Computed values

GGA-PBEsol gives TaWCN (R3m) (under uniaxial strain of -3% in the [0001] direction) a computed energy band gap of 0.00 eV.
DFT-LDA predicts that Mo3IrCuAl3 (P3m1) has a density of states N(E) averaged over approximately E_F ± 0.2 eV of 0.547 states/eV per atom.
optB88-vdW predicts that MnFePtCo9 (P3m1) has a density of states N(E) averaged over approximately E_F ± 0.4 eV of 1.338 states/eV per atom, a degree of spin polarisation around E_F of -40.61 % and a largest on-site spin moment of 2.942 Bohr magnetons.
DFT-LDA predicts that HfCl3 (P-31m) has a total DOS at the Fermi energy of 0.727 states/eV per atom.
PBE+D3(BJ) predicts that ordered ZrBr2.5Cl1.5 (P1) (-2.4% isotropic strain within the (010) plane) has an E_strained − E_unstrained of 4.405 meV atom⁻¹ and an average of the two in-plane principal stresses (tension taken as positive) of -0.921 GPa.
rSCAN gives TaNbSi2 (R-3m) (at 8 GPa) a density of states N(E) averaged over approximately E_F ± 0.2 eV of 0.563 states/eV per atom and an avg. Fermi velocity v_F of 5.391 10⁵ m/s.
rev-vdW-DF2 gives TiMo3Te8 (Imm2) a theoretical density of 7.372 g/cm3, a mean NN distance of 2.737 Å, a lattice parameter along the a axis of 3.569 Å, a b-axis length of 27.54 Å, a unit-cell parameter c of 6.219 Å and a Ti-site bond length averaged over the 6 nearest neighbours of 2.762 Å.
revTPSS predicts that SrAl2HfO6 (P4/mmm) has a computed min. direct gap of 2.804 eV.
PET-OMat-S (machine-learned potential) gives K2LuAuI6 (Fm-3m) a lowest optical phonon frequency at Γ (imaginary shown as negative) of -35.54 cm⁻¹.
r2SCAN meta-GGA predicts that WReTe4 (P-6m2) (P = 3 GPa) (remark: doubtful: the k-mesh, or the interpolation on it, may be too coarse) has a total DOS at the Fermi energy of 0.640 states/eV per atom.
MACE-MPA-0 (machine-learned potential) predicts that Mg3Cu2O5 (Immm) (remark: without LO-TO splitting) has a highest Γ-point phonon frequency of 472 cm⁻¹.
PET-OMAD-S (machine-learned potential) gives CdZn3SSe3 (R3m) a cell volume per atom of 22.9 Å^3/atom.
PET-MAD-S 1.6 (machine-learned potential) gives SiO2 (Pna2_1) (+1.5% isotropic strain within the (001) plane) a cell volume per atom of 15.1 Å^3/atom. Experiment gives unstrained SiO2 (P3221) a volume of 12.54 Å³/atom (diffraction).
r2SCAN meta-GGA gives LuVMn6O12 (C2/m) a total magnetic moment per atom of 1.30 μB/atom.
vdW-DF predicts that WCoNiSi6 (P3m1) has a density of states N(E) averaged over approximately E_F ± 0.2 eV of 0.284 states/eV per atom.
GGA-PBE predicts that CsAu (Pm-3m) (under uniaxial strain of -2.25% in the [111] direction) has a hole conductivity effective mass (directional harmonic mean) of 0.214 mₑ, an E_strained − E_unstrained of 1.398 meV atom⁻¹ and a stress along the uniaxial loading direction (positive for tension) of -0.421 GPa.
GGA-PBEsol predicts that Y6ScInN8 (C2/m) (-1% isotropic strain within the (001) plane) has a lattice parameter along the a axis of 21.83 Å, a b-axis length of 3.357 Å, a unit-cell parameter c of 5.918 Å, a theoretical density of 6.192 g/cm3, a mean NN distance of 2.355 Å and a shortest Sc–neighbor distance in the first coordination shell of 2.294 Å.
HSE06@PBE gives ordered Sn0.5Ge0.5O2 (Pmn2_1) a computed min. direct gap of 2.789 eV.
DFT-LDA predicts that HgCuSTe (R3m) (remark: doubtful: it includes the strain energy of another functional's geometry) has an E_form of -0.03 eV per atom.
HSE06@PBE gives MgZnSi2O6 (Pmc2_1) a computed energy band gap of 6.37 eV.
PW91 gives a sheet of SnS2 an ionisation energy of 6.87 eV.
rev-vdW-DF2 gives beta-BiI an effective mass of electrons of 0.17 mₑ. Measurements on it find an electron mass of 0.15 m_e (2.6e+18 carriers per cm³, in the basal plane, Shubnikov-de Haas cyclotron mass).
PET-OMat-S (machine-learned potential) predicts that CrMoN2 (P3m1) (uniaxial [1-100] strain of -3%, laterally clamped) has an E_strained − E_unstrained of 11.82 meV atom⁻¹ and a stress along the uniaxial loading direction (positive for tension) of -15.58 GPa.
PET-OMAD-S (machine-learned potential) gives AgPO2 (P4mm) (P = 1.5 GPa) a cell volume per atom of 11.9 Å^3/atom.
GGA-PBE gives LuLaIr6B4 (P6/mmm) (under uniaxial strain of -1.5% in the [0001] direction) a computed energy band gap of 0.00 eV.
WC predicts that InLiO (P4/mmm) (ε_biax = +4.5% in the (110) plane, all other strains zero) has a density of states N(E) averaged over approximately E_F ± 0.2 eV of 0.178 states/eV per atom.
DFT-LDA predicts that YScIn2N4 (P-1) (remark: doubtful: it includes the strain energy of another functional's geometry) has a ΔE relative to the C2/m configuration of 11.41 meV atom⁻¹.
SevenNet-l3i5 (machine-learned potential) gives BSbO4 (I4_1/amd) a cell volume per atom of 9.3 Å^3/atom.
DFT-LDA gives Ru2Ge3 (I4/mmm) a density of states N(E) averaged over approximately E_F ± 0.2 eV of 0.912 states/eV per atom, a degree of spin polarisation around E_F of 7.09 % and a largest on-site spin moment of 0.347 Bohr magnetons.
GGA-PBE predicts that NbWO4 (Cmmm) has a lowest optical phonon frequency at Γ (imaginary shown as negative) of 131.4 cm⁻¹.
GGA-PBE gives a sheet of CoNbS4 a mean NN distance of 2.333 Å, a thickness between the outermost atoms of 3.080 Å, a lattice parameter along the a axis of 3.359 Å, a b-axis length of 5.390 Å and a Co-site bond length averaged over the 6 nearest neighbours of 2.316 Å.
DFT-LDA gives Li2CuO2 (C2/c) (under uniaxial strain of -1% in the [100] direction) a lattice parameter along the a axis of 4.661 Å, a b-axis length of 8.995 Å, a unit-cell parameter c of 4.647 Å, a theoretical density of 3.809 g/cm3, a mean NN distance of 1.862 Å and a shortest Cu–neighbor distance in the first coordination shell of 1.814 Å. Experimentally, unstrained Li2CuO2 (Immm) has a density of 3.68 g/cm³ (single crystal, X-ray diffraction).